DFT results

At the PBEsol level, GaAlO3 (space group R32) (+0.5% biaxial strain in the (0001) plane) shows a volume of 9.2 Å³/atom.
According to PBE, Sn<sub>2</sub>CoPd<sub>5</sub> (space group Pmm2) (under 2.5 GPa) has a lattice constant a of 4.600 Å, a lattice constant b of 5.711 Å, a lattice constant c of 4.802 Å, a density of 10.90 g/cm³ and a mean distance to the nearest neighbour of 2.755 Å.
According to MACE-MPA-0 (machine-learned potential), Al<sub>4</sub>Pd<sub>4</sub>ZrSr (space group P4mm) has a volume of 18.7 Å³/atom.
At the HSE06 level, HgMg2STe2 (space group P3m1) shows a theoretical band gap of 0.98 eV.
At the PBE level, Mg<sub>3</sub>SSe<sub>2</sub> (space group Imm2) shows a density of 2.849 g/cm³, a mean distance to the nearest neighbour of 2.511 Å, a lattice constant a of 4.165 Å, a lattice constant b of 12.50 Å, a lattice constant c of 5.885 Å and a mean distance from the Mg site to its 4 nearest neighbours of 2.552 Å.
In experiments on unstrained ZrO2 (tetragonal, P42/nmc), the band gap is 5.8 eV. At the HSE06@PBE level, t-ZrO<sub>2</sub> (under uniaxial strain of +1.5% in the [001] direction) shows a theoretical band gap of 6.14 eV.
At the WC level, Pt<sub>2</sub>AgNi (space group R-3m) shows a mean Fermi velocity of 3.345 10⁵ m/s, a spin polarisation near the Fermi level of -60.02 % and a largest spin moment on one atom of 0.797 μB.
At the MACE-MPA-0 (machine-learned potential) level, hexagonal CuSe (+0.75% (0001) biaxial strain) shows an energy relative to the unstrained cell of 1.126 meV/atom and a mean in-plane stress, positive in tension of 1.155 GPa.
At the HSE06@PBE level, CdZnS2 (space group P3m1) shows a theoretical band gap of 2.45 eV.
According to WC, RuZrPb<sub>2</sub>O<sub>6</sub> (space group C2/m) has a net magnetic moment of 0.20 μB/atom.
According to r2SCAN, rock-salt RbCl (remark: doubtful) has a hole mass (harmonic mean over directions) of 1.744 m_e.
At the PET-OMAD-S+D3(BJ) (machine-learned potential) level, InGaSe2 (space group P-3m1) (+2.4% biaxial strain in the (0001) plane) shows an energy relative to the unstrained cell of 8.131 meV/atom and a mean in-plane stress, positive in tension of 2.084 GPa.
According to PBE, CoPt2Ni2Si4 (space group P3m1) (+0.5% uniaxial strain along [0001]) has a lattice constant a of 3.937 Å, a lattice constant c of 9.671 Å, a density of 8.683 g/cm³, a mean distance to the nearest neighbour of 2.311 Å, a shortest distance from Si to its first shell of neighbours of 2.209 Å and a longest distance from Si to its first shell of neighbours of 2.670 Å.
According to Stillinger-Weber (force field), ordered Cd<sub>0.125</sub>Zn<sub>0.875</sub>S<sub>0.75</sub>Te<sub>0.25</sub> (space group P3m1) (+1% (11-20) biaxial strain) has a volume of 23.0 Å³/atom.
According to LDA, D03 AlCu<sub>3</sub> has an elastic constant C44 of 121.8 GPa and a Poisson's ratio (Hill average) of 0.387.
According to PBEsol, InAl2P2As (space group Imm2) has a mean electron effective mass of 0.33 m_e.
According to PBE, Al<sub>3</sub>Pt<sub>3</sub>BC (space group Amm2) has a formation energy of 0.18 eV/atom.
At the PBEsol level, ordered ZnGe<sub>0.5</sub>Si<sub>0.5</sub>N<sub>2</sub> (space group Pc) (under uniaxial strain of +1.2% in the [001] direction) shows a longest distance from Si to its first shell of neighbours of 1.776 Å and a mean transverse strain of -0.293 %.
According to HSE06@PBE, AlInYN<sub>3</sub> (space group C2/m) has a theoretical band gap of 2.59 eV.
According to LDA, PbCdSe2 (space group R-3m) has a volume of 24.8 Å³/atom.
At the PBE level, tetragonal BaO2 (space group I4/mmm) (+3.6% shear strain between [001] and [100]) shows a hole mass (harmonic mean over directions) of 2.950 m_e, an energy relative to the unstrained cell of 1.941 meV/atom and a shear stress of 1.031 GPa.
At the LDA level, Al6PAs2Sb3 (space group P3m1) (+2.25% biaxial strain in the (0001) plane) shows a lowest optical phonon at the zone centre (negative if imaginary) of 36.97 cm⁻¹.
According to LDA, Mo<sub>2</sub>WZrSe<sub>2</sub>Te<sub>6</sub> (space group Pm) (under 2 GPa) has a volume of 23.3 Å³/atom.
At the HSE06 level, Cu2HgSiO4 (space group P-3m1) shows a net magnetic moment of 0.06 μB/atom.
At the GFN1-xTB (tight binding) level, ordered InP<sub>0.8</sub>Sb<sub>0.2</sub> (space group R3m) (-2% (11-20) biaxial strain) shows an energy relative to the unstrained cell of 3.125 meV/atom and a mean in-plane stress, positive in tension of -1.228 GPa.
At the PBEsol level, PbB<sub>2</sub>SiO<sub>6</sub> (space group R-3) (cell parameters taken from PbB<sub>2</sub>GeO<sub>6</sub>) shows a mean electron effective mass of 1.44 m_e.
According to r2SCAN, ordered Sn<sub>0.25</sub>Si<sub>0.75</sub> (space group P-4m2) (remark: without LO-TO splitting) has a highest zone-center phonon frequency of 458 cm-1.
According to LDA, ordered Cd<sub>0.125</sub>Hg<sub>0.25</sub>Zn<sub>0.625</sub>Se (space group Pm) (cell parameters taken from CdHg<sub>2</sub>Zn<sub>5</sub>S<sub>8</sub>) has a hole mass (harmonic mean over directions) of 0.191 m_e.
According to PET-OMat-S (machine-learned potential), Al6InN7 (space group R-3m) has an elastic constant C44 of 146.9 GPa, a Poisson's ratio (Hill average) of 0.225, a longitudinal speed of sound in a polycrystal of 9.736 km/s, a transverse speed of sound in a polycrystal of 5.799 km/s and an elastic Debye temperature of 917.2 K.
Measurements on HfSi (Pnma) find a volume of 16.97 Å³/atom (diffraction). According to LAK, HfSi (space group Cmmm) has a volume of 17.9 Å³/atom.
At the PET-OMat-S (machine-learned potential) level, Al<sub>3</sub>Ga<sub>3</sub>Sb<sub>5</sub>P (space group P3m1) shows an elastic constant C44 of 24.04 GPa.
At the PET-OMat-S (machine-learned potential) level, FeCoPtNi (space group Pmmm) (-2.4% biaxial strain in the (010) plane) shows an energy relative to the unstrained cell of 11.06 meV/atom and a mean in-plane stress, positive in tension of -6.000 GPa.